According to HSE06 hybrid DFT, AuLa2LiO2S2 (#115) has a theoretical lowest direct bandgap of 2.439 eV and a harmonic mean of the directional hole effective masses of 0.665 mₑ. According to DFT (PBEsol), In4Bi intermetallic (#164) has a softest optical mode frequency at q = 0 (negative if unstable) of 22.83 cm⁻¹, a reflectivity at 589 nm of 86.76 %, a n at 589 nm of 1.532, an absorption index k at 589 nm of 6.314, a n at 193 nm of 0.150 and an absorption index k at 193 nm of 1.897. At the DFT (PBEsol) level, In6As5Sb (#156) shows a second-order elastic constant C44 of 21.90 GPa, an isotropic Poisson ratio (VRH) of 0.300, an empirically predicted hardness H_V of 3.677 GPa, a polycrystalline P-wave velocity of 3.900 km s⁻¹, a polycrystalline transverse sound velocity of 2.084 km s⁻¹ and a Debye temperature Θ_D from the average sound velocity of 224.9 K. At the HSE06 hybrid DFT level, Ga5In3N7Sb (#6) shows a theoretical bandgap of 0.00 eV. According to DFT (PBEsol), Al3Mo2Cu (P4/mmm) (-2% biaxial strain in the (001) plane) has a mean atomic volume of 14.3 Å³ per atom. At the DFT (PBEsol) level, Fe5Co2 intermetallic (#12) (uniaxial [010] strain of +3%, laterally clamped) shows a magnetization M of 2.30 μB per atom. According to HLE16, AlPSiS (#156) has an electron effective mass m* of 0.50 mₑ. At the DFT (PBEsol) level, Ti3GeO (#221) (remark: doubtful) shows a magnetization M of 0.18 μB per atom. At the MEAM (force field) level, Fe3MnNi8 intermetallic (#12) shows a softest optical mode frequency at q = 0 (negative if unstable) of 115.8 cm⁻¹. At the HISS level, Ba5Mg intermetallic (#123) shows a softest optical mode frequency at q = 0 (negative if unstable) of 27.22 cm⁻¹. At the PET-OMat-S+D3(BJ) (machine-learned potential) level, gallium sesquioxide (Ga2O3) (#62) shows a mean atomic volume of 11.8 Å³ per atom. Experiment gives Ga2O3 (C2/m) a volume of 10.44 Å³/atom (273 K, diffraction). According to DFT (PBEsol), Pb3SnMgTe5 (R3m) (-3% uniaxial strain along [11-20], other dimensions held) (remark: doubtful: the gap is so narrow that the bands may be inverted) has an electron effective mass m* of 0.18 mₑ. At the HSE12 level, CoAu7 intermetallic (#225) (remark: not the ground state; doubtful) shows a magnetization M of 0.26 μB per atom. According to PET-OMat-S (machine-learned potential), GaInNAs (#8) has a Debye temperature Θ_D from the average sound velocity of 314.7 K. According to HSE06 hybrid DFT, Al5PtPd2 intermetallic (#139) has an incompressibility of 148 GPa. At the DFT (PBEsol) level, SrNbO3 (Pm-3m) (on the lattice of SrRuO3) shows an electronic density of states near the Fermi level (within about 0.2 eV) of 0.211 states/eV per atom. At the MS-PBEl level, Sc2Pd2Sn intermetallic (#127) (remark: doubtful: it includes the strain energy of another functional's geometry) shows a formation enthalpy of -0.93 eV/atom. According to r2SCAN meta-GGA, NbCaNO2 (#140) has a volumetric mass density of 4.870 g/cc, an average nearest-neighbor distance of 2.108 Å, an a-axis length of 5.474 Å, a length of lattice vector c of 8.147 Å and an average distance from the Nb site to its 6 nearest neighbors of 2.023 Å. At the MACE-MPA-0 (machine-learned potential) level, cobalt nickel indium antimonide (CoNiInSb) (#51) (remark: without LO-TO splitting) shows a highest-frequency Γ mode without LO–TO splitting of 228 cm⁻¹. At the SevenNet-0 (machine-learned potential) level, ordered ZnGe0.5Si0.5P2 (#82) shows a Voigt–Reuss–Hill shear modulus of 22.84 GPa, an isotropic Young's modulus in the Voigt–Reuss–Hill (VRH) scheme of 61.84 GPa, a second-order elastic constant C11 of 91.25 GPa, a second-order elastic constant C12 of 61.28 GPa, a second-order elastic constant C13 of 59.33 GPa and a second-order elastic constant C33 of 92.48 GPa. According to HSE06 hybrid DFT, FeAu7 intermetallic (#139) has a mean atomic volume of 17.3 Å³ per atom. At the r2SCAN meta-GGA level, TaMoRh2 intermetallic (#123) (at 2.5 GPa) shows an electronic density of states near the Fermi level (within about 0.4 eV) of 0.671 states/eV per atom. At the r2SCAN meta-GGA level, Ga3Al2N4P (R3m) shows an a-axis length of 3.261 Å, a length of lattice vector c of 40.75 Å, a volumetric mass density of 4.649 g/cc, an average nearest-neighbor distance of 1.958 Å, a minimum first-shell coordination distance d_min of N of 1.890 Å and a maximum first-shell bond length around nitrogen of 1.988 Å. According to DFT (PBEsol), Ru3MoN2 (P3m1) has a softest optical mode frequency at q = 0 (negative if unstable) of -53.65 cm⁻¹. According to B3LYP, In2Al5GaTe4S4 (Cm) (+3.6% biaxial strain in the (100) plane) has a theoretical lowest direct bandgap of 1.316 eV. At the r2SCAN meta-GGA level, SnIn2Pd3Cu3Sb (#6) (+1.5% biaxial strain in (001), no Poisson relaxation) (remark: doubtful) shows a strain energy of 5.704 meV per atom. According to SevenNet-l3i5 (machine-learned potential), UPtGa (P-62m) has a softest optical mode frequency at q = 0 (negative if unstable) of 47.65 cm⁻¹. According to vdW-DF3-opt2, ScBaSiF (#129) has an incompressibility of 45 GPa. According to HSE06 hybrid DFT, BiAs3Se6 (#11) (+1.5% equibiaxial strain in (001)) has a theoretical bandgap of 0.95 eV. At the PET-OMat-S+D3(BJ) (machine-learned potential) level, C7H4BrNS (P21) (at 4.5 GPa) shows a mean atomic volume of 10.1 Å³ per atom. At the PET-OMat-S (machine-learned potential) level, sodium mercury aluminum sulfide (NaHg2AlS4) (#121) shows an incompressibility of 45 GPa. At the r2SCAN meta-GGA level, AuPbTeF (P4/nmm) shows a harmonic mean of the directional hole effective masses of 0.614 mₑ, a Voigt–Reuss–Hill shear modulus of 20.42 GPa, an isotropic Young's modulus in the Voigt–Reuss–Hill (VRH) scheme of 55.21 GPa, a second-order elastic constant C11 of 101.7 GPa and a second-order elastic constant C12 of 43.98 GPa.